DFT results

Task: estimate the PBEsol result for Chevrel-phase LiMo6Se8 in R-3 (+2% uniaxial strain along [1-100]).
Answer: c lattice constant 11.29 Å, crystal density 6.793 g/cm3, average nearest-neighbour interatomic distance 2.522 Å and average transverse strain -0.691 %

Q: What does PBE give for MnAs2O6 in P-31m (-2.4% uniaxial strain along [11-20])?
A: The c lattice constant is 4.765 Å, the crystal density is 5.148 g/cm3, the average nearest-neighbour interatomic distance is 1.891 Å, the shortest As nearest-neighbour distance is 1.847 Å, the d_max from As to its first coordination shell is 1.872 Å and the average transverse strain is 0.771 %.
In the lab, unstrained MnAs2O6 (P-31m) shows a = 4.796, c = 4.692 Å (neutron powder diffraction).

Task: estimate the PBE result for CdZn5S5Se in P3m1 (+1.6% biaxial strain in the (10-10) plane).
Answer: c lattice constant 19.73 Å, crystal density 4.250 g/cm3, average nearest-neighbour interatomic distance 2.398 Å, shortest Se nearest-neighbour distance 2.453 Å, d_max from Se to its first coordination shell 2.503 Å and strain perpendicular to the (10-10) plane -1.282 %

Task: estimate the PBE result for LuAl3O6 in R3 ((11-20) biaxial strain, ε = +2.25%).
Answer: c lattice constant 13.72 Å, crystal density 5.744 g/cm3, average nearest-neighbour interatomic distance 1.925 Å, shortest Lu nearest-neighbour distance 2.145 Å, d_max from Lu to its first coordination shell 2.397 Å and strain perpendicular to the (11-20) plane -1.580 %

Task: estimate the PBEsol result for TaNbVN3 in P-6 ((11-20) biaxial strain, ε = +3%).
Answer: c lattice constant 2.897 Å, crystal density 9.307 g/cm3, average nearest-neighbour interatomic distance 2.048 Å, shortest V nearest-neighbour distance 2.086 Å, d_max from V to its first coordination shell 2.127 Å and strain perpendicular to the (11-20) plane -2.063 %

Task: estimate the r2SCAN result for B3P2As in I-4m2 (-1% uniaxial strain along [100]).
Answer: c lattice constant 13.89 Å, crystal density 3.840 g/cm3, average nearest-neighbour interatomic distance 1.979 Å, shortest As nearest-neighbour distance 2.035 Å, d_max from As to its first coordination shell 2.043 Å and average transverse strain 0.112 %

Task: estimate the PBEsol result for ScInAl2O6 in R3 ((10-10) biaxial strain, ε = +2%).
Answer: c lattice constant 13.52 Å, crystal density 5.016 g/cm3, average nearest-neighbour interatomic distance 1.933 Å, shortest O nearest-neighbour distance 1.883 Å, d_max from O to its first coordination shell 2.303 Å and strain perpendicular to the (10-10) plane -1.355 %

Q: What does PBE give for TiMoC in P3m1 ((10-10) biaxial strain, ε = +2.4%)?
A: The c lattice constant is 4.945 Å.

Task: estimate the r²SCAN+D3(BJ) result for gray Se.
Answer: c lattice constant 5.021 Å, crystal density 4.854 g/cm3, average nearest-neighbour interatomic distance 2.384 Å, shortest Se nearest-neighbour distance 2.384 Å and d_max from Se to its first coordination shell 2.384 Å
Experiment gives it a = 4.364, c = 4.959 Å (metallic, hexagonal A8, 298 K) and a density of 4.82 g/cm³ (grey, 293 K).

Q: What does PBEsol give for InGaO3 in R32 ((10-10) biaxial strain, ε = +3%)?
A: The c lattice constant is 14.33 Å, the crystal density is 6.658 g/cm3, the average nearest-neighbour interatomic distance is 2.031 Å, the shortest O nearest-neighbour distance is 1.970 Å, the d_max from O to its first coordination shell is 2.130 Å and the strain perpendicular to the (10-10) plane is -2.501 %.

Q: What does r2SCAN give for ordered SrHf0.5Ti0.5O3 in P4/mmm (-1% [100] uniaxial strain)?
A: The c lattice constant is 4.038 Å, the crystal density is 6.431 g/cm3, the average nearest-neighbour interatomic distance is 2.137 Å, the shortest O nearest-neighbour distance is 1.943 Å, the d_max from O to its first coordination shell is 2.046 Å and the average transverse strain is 0.255 %.

Q: What does PBEsol give for hcp Mg in P63/mmc (+1.5% biaxial strain in the (10-10) plane)?
A: The c lattice constant is 5.168 Å, the crystal density is 1.775 g/cm3, the average nearest-neighbour interatomic distance is 3.166 Å, the shortest Mg nearest-neighbour distance is 3.166 Å, the d_max from Mg to its first coordination shell is 3.234 Å and the strain perpendicular to the (10-10) plane is -1.374 %.
In experiments on unstrained Mg (P63/mmc), the density is 1730 kg/m³, or 1.73 g/cm³ (298 K). In experiments on unstrained Mg (hcp, P63/mmc), a = 3.202, c = 5.208 Å (powder, 300 K, energy-dispersive synchrotron XRD).

Task: estimate the PBEsol result for Ni4AuCuSn2 in R-3m (remark: doubtful).
Answer: c lattice constant 20.93 Å

Q: What does PBE give for ordered Cd0.25Zn0.75S in P3m1 ((10-10) biaxial strain, ε = +0.75%)?
A: The c lattice constant is 13.06 Å, the crystal density is 4.170 g/cm3, the average nearest-neighbour interatomic distance is 2.387 Å, the shortest Zn nearest-neighbour distance is 2.360 Å, the d_max from Zn to its first coordination shell is 2.397 Å and the strain perpendicular to the (10-10) plane is -0.637 %.

Task: estimate the PBEsol result for PbF2 in P41212 (remark: doubtful).
Answer: c lattice constant 8.024 Å

Task: estimate the PBEsol result for PdCuSn2 in P-3m1 (remark: doubtful).
Answer: c lattice constant 15.77 Å

Task: estimate the PBE result for RuCo3GeSi3 in R3 (+0.8% [11-20] uniaxial strain).
Answer: c lattice constant 8.006 Å, crystal density 7.535 g/cm3, average nearest-neighbour interatomic distance 2.345 Å, shortest Ru nearest-neighbour distance 2.417 Å, d_max from Ru to its first coordination shell 2.868 Å and average transverse strain -0.229 %

Q: What does PBEsol give for Mn3Cu3HgAl5 in P4mm (remark: doubtful)?
A: The c lattice constant is 19.99 Å.

Q: What does PBEsol give for ordered Cd0.2Zn0.8Se in I-4m2 ((100) biaxial strain, ε = -2%)?
A: The c lattice constant is 28.21 Å, the crystal density is 5.562 g/cm3, the average nearest-neighbour interatomic distance is 2.441 Å, the shortest Se nearest-neighbour distance is 2.418 Å, the d_max from Se to its first coordination shell is 2.596 Å and the strain perpendicular to the (100) plane is 1.750 %.

Task: estimate the PBEsol result for SiO2 in I-4m2 ((100) biaxial strain, ε = +0.75%).
Answer: c lattice constant 12.27 Å, crystal density 1.558 g/cm3, average nearest-neighbour interatomic distance 1.625 Å, shortest Si nearest-neighbour distance 1.618 Å, d_max from Si to its first coordination shell 1.636 Å and strain perpendicular to the (100) plane -0.595 %
Measurements on unstrained SiO2 (phase not stated) find a density of 2.65 g/cm³ (crystalline).

Task: estimate the rev-vdW-DF2 result for Sn2Si4C3Ge3 in P3m1.
Answer: c lattice constant 21.24 Å, crystal density 4.812 g/cm3 and average nearest-neighbour interatomic distance 2.168 Å

Task: estimate the PBEsol result for TiCo2Al2 in I4mm (+2% [100] uniaxial strain).
Answer: c lattice constant 15.57 Å, crystal density 5.832 g/cm3, average nearest-neighbour interatomic distance 2.470 Å, shortest Ti nearest-neighbour distance 2.513 Å, d_max from Ti to its first coordination shell 2.972 Å and average transverse strain -0.719 %

Q: What does PBEsol give for ordered Ta0.5Nb0.5Co2 in R-3m (-1% [1-100] uniaxial strain)?
A: The c lattice constant is 23.05 Å, the crystal density is 11.63 g/cm3, the average nearest-neighbour interatomic distance is 2.463 Å, the shortest Ta nearest-neighbour distance is 2.720 Å, the d_max from Ta to its first coordination shell is 2.886 Å and the average transverse strain is 0.280 %.

Task: estimate the PBE result for MgZn2O3 in P63mc ((10-10) biaxial strain, ε = +2%).
Answer: c lattice constant 16.05 Å, crystal density 4.471 g/cm3, average nearest-neighbour interatomic distance 2.008 Å, shortest Mg nearest-neighbour distance 1.991 Å, d_max from Mg to its first coordination shell 2.019 Å and strain perpendicular to the (10-10) plane -1.972 %

Q: What does PBE+D3(BJ) give for CuSnO2 in P4mm (+1.5% [100] uniaxial strain)?
A: The c lattice constant is 4.004 Å, the crystal density is 5.913 g/cm3, the average nearest-neighbour interatomic distance is 2.035 Å, the shortest Sn nearest-neighbour distance is 2.256 Å, the d_max from Sn to its first coordination shell is 2.272 Å and the average transverse strain is -0.771 %.

Task: estimate the PBEsol result for Zr3O in P6322 (+1% biaxial strain in the (10-10) plane).
Answer: c lattice constant 5.210 Å, crystal density 6.829 g/cm3, average nearest-neighbour interatomic distance 2.251 Å, shortest Zr nearest-neighbour distance 2.250 Å, d_max from Zr to its first coordination shell 2.274 Å and strain perpendicular to the (10-10) plane -0.960 %
In experiments on Zr3O (P6322), a = 5.617, c = 5.185 Å (powder, doped, neutron diffraction).

Task: estimate the PBE result for NaLuO2 in I41/amd (remark: doubtful).
Answer: c lattice constant 10.05 Å

Task: estimate the PBE result for Zn3InAlO6 in R3m (-0.75% [11-20] uniaxial strain).
Answer: c lattice constant 41.97 Å, crystal density 5.503 g/cm3, average nearest-neighbour interatomic distance 1.977 Å, shortest In nearest-neighbour distance 2.200 Å, d_max from In to its first coordination shell 2.210 Å and average transverse strain 0.247 %

Task: estimate the PBEsol result for ordered Cd0.4Zn0.6S in R3m ((11-20) biaxial strain, ε = -1%).
Answer: c lattice constant 48.05 Å, crystal density 4.565 g/cm3, average nearest-neighbour interatomic distance 2.347 Å, shortest Zn nearest-neighbour distance 2.303 Å, d_max from Zn to its first coordination shell 2.364 Å and strain perpendicular to the (11-20) plane 1.021 %

Task: estimate the rev-vdW-DF2 result for C in R-3m (-0.5% [1-100] uniaxial strain) (remark: doubtful).
Answer: c lattice constant 20.55 Å

Task: estimate the PBE result for Mg5LaY4 in P4/mmm (-0.5% uniaxial strain along [100]).
Answer: c lattice constant 19.36 Å, crystal density 3.636 g/cm3, average nearest-neighbour interatomic distance 3.303 Å, shortest La nearest-neighbour distance 3.434 Å, d_max from La to its first coordination shell 4.001 Å and average transverse strain 0.214 %

Q: What does PBEsol give for Mg3Li2Au in P-3m1 ((10-10) biaxial strain, ε = +1.5%)?
A: The c lattice constant is 5.820 Å, the crystal density is 4.299 g/cm3, the average nearest-neighbour interatomic distance is 2.798 Å, the shortest Li nearest-neighbour distance is 2.770 Å, the d_max from Li to its first coordination shell is 3.458 Å and the strain perpendicular to the (10-10) plane is -0.707 %.